vdW-DF3-opt1 predicts that Pt$_2$CoAl$_3$ in P4/mmm has a V/N of 13.3 Å3/atom.
PBEsol predicts that rutile GeO2 in P42/mnm has a V/N of 9.4 Å3/atom. In the lab, it shows a volume of 9.21 Å³/atom (diffraction).
r2SCAN gives Ag$_2$ZnSiSSe$_3$ in Cm a V/N of 23.2 Å3/atom.
r2SCAN+D3(BJ) gives MoSbBi in I4/mmm a V/N of 25.1 Å3/atom.
HSE06 predicts that ZrVCr$_4$ in F$\bar{4}$3m has a V/N of 13.4 Å3/atom.
PET-MAD-S 1.6 (machine-learned potential) predicts that Sc$_2$GaC in R3m has a V/N of 17.1 Å3/atom.
SCAN0 predicts that Li2BiSbSe4 in P2/m has a V/N of 23.2 Å3/atom.
PET-MAD-S 1.6 (machine-learned potential) gives Y$_2$Ag$_3$Pt$_3$P$_2$ in Fmm2 a V/N of 18.5 Å3/atom.
MACE-MPA-0 (machine-learned potential) gives Sn$_3$GeSi$_{10}$ in R3m a V/N of 23.6 Å3/atom.
HSE06 predicts that Au$_4$In$_3$ in I4/mmm has a V/N of 20.1 Å3/atom.
LDA gives 2H delafossite CuAlO$_2$ (uniaxial strain ε = -4.5% along [1$\bar{1}$00]) a V/N of 9.4 Å3/atom. As measured, unstrained CuAlO2 (P63/mmc) has a volume of 9.99 Å³/atom (diffraction).
r2SCAN gives La2InSi in P4/mmm a V/N of 27.9 Å3/atom.
r2SCAN gives BaCo2Ge2 in I4/mmm a V/N of 19.6 Å3/atom.
TM gives NbCu$_2$Pt in P4/mmm a V/N of 14.1 Å3/atom.
SCAN predicts that RbAlPH in P6$_3$mc has a V/N of 21.5 Å3/atom.
LDA gives HgCd$_2$S$_2$Se in Imm2 a V/N of 25.1 Å3/atom.